TiOBr (Pmmn): calculated and measured properties

### Bulk modulus
| source | value | notes |
|---|---|---|
| r2SCAN+rVV10 | 43.2 GPa | calculated |
| rVV10 | 40.28 GPa | calculated |
| r2SCAN+U+rVV10 | 42.2 GPa | calculated |
| r2SCAN+D4 | 37 GPa | calculated |
| expt. | 33.7 GPa | orthorhombic layered oxyhalide, ambient-pressure phase, 300 K, synchrotron x-ray powder diffraction |

### Density
| source | value | notes |
|---|---|---|
| r2SCAN+U+rVV10 | 4.22 g/cm³ | calculated |
| PBE+D3(BJ) | 4.497 g/cm³ | calculated |
| r2SCAN | 4.1 g/cm³ | calculated |
| PBE | 3.8 g/cm³ | calculated |
| r2SCAN+D3(BJ) | 4.463 g/cm³ | calculated |
| r2SCAN+rVV10 | 4.28 g/cm³ | calculated |
| r2SCAN+D4 | 4.22 g/cm³ | calculated |
| rev-vdW-DF2 | 4.43 g/cm³ | calculated |
| HSE06+D3 | 4.4 g/cm³ | calculated |
| expt. | 4.22 g/cm³ | 293 K, pycnometry |
| expt. | 4.24 g/cm³ | orthorhombic, X-ray diffraction |

### Highest zone-center phonon (calculated without LO-TO splitting)
| source | value | notes |
|---|---|---|
| r2SCAN+U+rVV10 | 578 cm⁻¹ | calculated |
| expt. | 598 cm⁻¹ | single crystal, 100 K, polarized Raman scattering |

### Volume
| source | value | notes |
|---|---|---|
| r2SCAN0 | 19.38 Å³/atom | calculated |
| PBE | 20.84 Å³/atom | calculated |
| vdW-DF-cx | 17.8 Å³/atom | calculated |
| r2SCAN+D3 | 18.59 Å³/atom | calculated |
| PBEsol | 18.17 Å³/atom | calculated |
| r2SCAN+D3(BJ) | 17.83 Å³/atom | calculated |
| r2SCAN | 19.4 Å³/atom | calculated |
| vdW-DF3-opt2 | 17.76 Å³/atom | calculated |
| BEEF-vdW | 19.57 Å³/atom | calculated |
| HSE06 | 21 Å³/atom | calculated |
| SCAN | 19.27 Å³/atom | calculated |
| LDA | 16.86 Å³/atom | calculated |
| vdW-DF2 | 20.24 Å³/atom | calculated |
| PBE0 | 20.95 Å³/atom | calculated |
| expt. | 18.77 Å³/atom | diffraction |

### Band gap
| source | value | notes |
|---|---|---|
| LDA | 0.00 eV | calculated |
| PBE | 0.00 eV | calculated |
| HSE06 | 2.19 eV | calculated |
| PBEsol with its own U and V, on the r2SCAN+U+rVV10 structure | 3.06 eV | calculated |
| r2SCAN0 | 3.43 eV | calculated |
| G0W0@r2SCAN with spin-orbit coupling, on the r2SCAN+U+rVV10 structure | 1.63 eV | calculated |
| r2SCAN+DMFT on the frontier bands at 600 K, paramagnetic, on the r2SCAN+U+rVV10 structure | 2.20 eV | calculated |
| LAK | 0.55 eV | calculated |
| r2SCAN with its own U and V, on the r2SCAN+U+rVV10 structure | 3.77 eV | calculated |
| PBEsol+DMFT | 0.00 eV | calculated |
| PBE0 | 2.97 eV | calculated |
| r2SCAN | 0.30 eV | calculated |
| PBE0, on the r2SCAN+U+rVV10 structure | 2.99 eV | calculated |
| PBEsol | 0.00 eV | calculated |
| expt. | 1.65 eV | - |
| expt. | 2.0 eV | single crystal, transmittance edge |